We ran DFT (PBE) on CdSnSeTe (space group P3m1) (remark: without LO-TO splitting) and found that its highest zone-center phonon frequency is 145 cm⁻¹. We ran PET-MAD-S 1.6 (machine-learned potential) on monoclinic LiAg5Pb2 intermetallic (space group Pm) (remark: without LO-TO splitting) and found that its highest zone-center phonon frequency is 275 cm⁻¹. We ran DFT (PBE) on rhombohedral HgSeTeZn (space group R3m) (fixed CdHgSeTe cell) (remark: without LO-TO splitting) and found that its highest zone-center phonon frequency is 138 cm⁻¹. When wurtzite indium mononitride (space group P63mc) (+3% [0001] uniaxial strain) is calculated with vdW-DF-cx (remark: without LO-TO splitting), the highest zone-center phonon frequency is 529 cm⁻¹. Measurements on InN (F-43m) find a highest zone-centre phonon of 457 cm⁻¹ (film, Raman scattering). We ran PET-OMat-S (machine-learned potential) on 2H-aluminium nitride (+2.4% biaxial strain parallel to (11-20)) (remark: without LO-TO splitting) and found that its highest zone-center phonon frequency is 678 cm⁻¹. Experimentally, AlN (F-43m) has a highest zone-centre phonon of 646 cm⁻¹ (film, infrared spectroscopic ellipsometry). When orthorhombic indium gallium aluminum antimonide (InGaAl2Sb4) (space group Pmm2) is calculated with DFT (PBEsol) (remark: without LO-TO splitting), the highest zone-center phonon frequency is 316 cm⁻¹. We ran PET-OMat-S (machine-learned potential) on K5AgSe3 (space group P-62m) (remark: without LO-TO splitting) and found that its highest zone-center phonon frequency is 160 cm⁻¹. We ran r2SCAN+rVV10 on Pb2Pd (space group I4/mmm) (remark: doubtful: differences from other cells or methods may come from unequal k-meshes, smearings or other settings; without LO-TO splitting) and found that its highest zone-center phonon frequency is 109 cm⁻¹. We ran SevenNet-0 (machine-learned potential) on tetragonal TiMoCo6 intermetallic (space group P4/mmm) (remark: without LO-TO splitting) and found that its highest zone-center phonon frequency is 233 cm⁻¹. When hexagonal diamond elemental silicon (space group P63/mmc) (-2.25% (0001) biaxial strain, out-of-plane dimension fixed) is calculated with modified Tersoff (force field) (remark: without LO-TO splitting), the highest zone-center phonon frequency is 650 cm⁻¹. Measurements on unstrained Si (4-layer polytype, P63/mmc) find a highest zone-centre phonon of 516 cm⁻¹ (powder, Raman at room temperature). We ran DFT (PBE) on a sheet of SeTeW (isotropic in-plane strain of +4.5%) (remark: without LO-TO splitting) and found that its highest zone-center phonon frequency is 259 cm⁻¹. We ran PET-OMat-S (machine-learned potential) on trigonal AsGa3NP (space group P3m1) (remark: without LO-TO splitting) and found that its highest zone-center phonon frequency is 547 cm⁻¹. We ran PET-OMAD-S (machine-learned potential) on a sheet of molybdenum(IV) selenide (remark: without LO-TO splitting) and found that its highest zone-center phonon frequency is 357 cm⁻¹. We ran DFT (PBEsol) on tetragonal barium tin lead oxide (Ba2SnPbO6) (space group P4/mmm) (remark: without LO-TO splitting) and found that its highest zone-center phonon frequency is 628 cm⁻¹. When Sb3AsSe3 (space group R3m) is calculated with r2SCAN meta-GGA (remark: without LO-TO splitting), the highest zone-center phonon frequency is 239 cm⁻¹. We ran DFT (PBEsol) on trigonal tin germanide (SnGe3) (space group P-3m1) (+4.5% (0001) biaxial strain, out-of-plane dimension fixed) (remark: without LO-TO splitting) and found that its highest zone-center phonon frequency is 248 cm⁻¹. We ran PET-OMAD-S (machine-learned potential) on double perovskite barium yttrium niobate ([110], [001] shear strain component = +1.8%) (remark: without LO-TO splitting) and found that its highest zone-center phonon frequency is 788 cm⁻¹. Experiment gives unstrained Ba2YNbO6 (Fm-3m) a highest zone-centre phonon of 806 cm⁻¹ (powder, Raman). When NaGa4 (space group I4/mmm) (-1.2% biaxial strain in the (001) plane) is calculated with MACE-MPA-0 (machine-learned potential) (remark: without LO-TO splitting), the highest zone-center phonon frequency is 220 cm⁻¹. We ran RPBE on RuO2 (space group P42/mnm) (remark: without LO-TO splitting) and found that its highest zone-center phonon frequency is 667 cm⁻¹. Experiment gives it a highest zone-centre phonon of 716 cm⁻¹ (rutile, single crystal, B2g, highest of Raman-active modes only, Raman scattering). When cubic Li2TlIn intermetallic (space group F-43m) is calculated with PET-OMat-S (machine-learned potential) (remark: without LO-TO splitting), the highest zone-center phonon frequency is 220 cm⁻¹. We ran PET-OMAD-S (machine-learned potential) on orthorhombic RhCu3 intermetallic (space group Cmmm) (+0.75% biaxial strain parallel to (001)) (remark: without LO-TO splitting) and found that its highest zone-center phonon frequency is 267 cm⁻¹. When cubic cesium hexaiodohafnate (space group Fm-3m) (+3% (110) biaxial strain, out-of-plane dimension fixed) is calculated with DFT (PBEsol) (remark: without LO-TO splitting), the highest zone-center phonon frequency is 151 cm⁻¹. We ran MACE-MPA-0 (machine-learned potential) on tetragonal calcium zirconium titanium oxide (Ca3ZrTi2O9) (space group P4/mmm) (remark: without LO-TO splitting) and found that its highest zone-center phonon frequency is 839 cm⁻¹. We ran rigid-ion Morse (force field) on ferroelectric orthorhombic zirconium(IV) oxide (+1% biaxial strain parallel to (001)) (remark: without LO-TO splitting) and found that its highest zone-center phonon frequency is 880 cm⁻¹. In the lab, unstrained ZrO2 (monoclinic, P21/c) shows a highest zone-centre phonon of 753 cm⁻¹ (powder, Raman spectroscopy).